## Ta2WMoS8 in Pmm2, orthorhombic, uniaxial strain ε = +1.6% along [100]
PBE+D3(BJ) results
V/N: 18 A^3/atom

## Cd4Pb2S3Se3 in P3m1, trigonal
HSE06 results
calculated bandgap: 1.8 eV

## Ag2CuAl in P3m1, trigonal, +1.6% uniaxial deformation along [11-20], cell otherwise fixed
PBEsol results
calculated bandgap: 0.0 eV

## TaFe in Cmmm, orthorhombic
PBEsol results
V/N: 14 A^3/atom

## ordered AlSb0.25As0.75 in Pmm2, orthorhombic
PET-OMat-S (machine-learned potential) results
B_0: 62 GPa

## AuInSeTe in R3m, rhombohedral, +2.4% uniaxial deformation along [0001], cell otherwise fixed
MACE-MPA-0 (machine-learned potential) results
ΔE vs. the undeformed cell: 1.622 meV atom⁻¹
uniaxial stress σ (positive in tension): 0.631 GPa

## rock salt NaCl in Fm-3m, cubic
PBE results
formation energy from the elements: -1.8 eV/atom
lab value: formation enthalpy -411 kJ/mol (298 K, thermochemical table)

## TiW in P2_1/m, monoclinic, +0.5% (001) biaxial strain
PET-MAD-S 1.6 (machine-learned potential) results
V/N: 16 A^3/atom

## Mg2PtO4 in Imma, orthorhombic
LDA results
CBM effective mass: 0.69 m_e

## PbSiGe2 in P-4m2, tetragonal, +1% uniaxial deformation along [110], cell otherwise fixed
PBEsol results
remark: doubtful
DOS within ~0.2 eV of E_F: 0.100 states/eV per atom

## MnBC in P-6m2, hexagonal
PBEsol results
magnetization M: 1.2 μ_B/atom

## La2NCl3 in Ibam, +1% biaxial strain in the (001) plane
PBEsol results
maximum first-shell bond length around chlorine: 3.792 Å
ε_zz (z normal to the (001) plane): -0.486 %

## Cu5CdO6 in Cm, monoclinic
PBE results
DOS within ~0.4 eV of E_F: 0.476 states/eV per atom

## BeO in F-43m, cubic
HSE06@PBE results
calculated bandgap: 8.7 eV
lab value: BeO (P63mc): band gap 10.6 eV

## PbSc2ZrO6 in R32, at 8 GPa
PBE results
calculated E_g (direct): 2.199 eV

## beta-BiI in C2/m
rVV10 results
remark: without LO-TO splitting
ω_max(Γ): 123 cm⁻¹
lab value: highest zone-centre phonon 115 cm⁻¹ (polarised Raman at room temperature)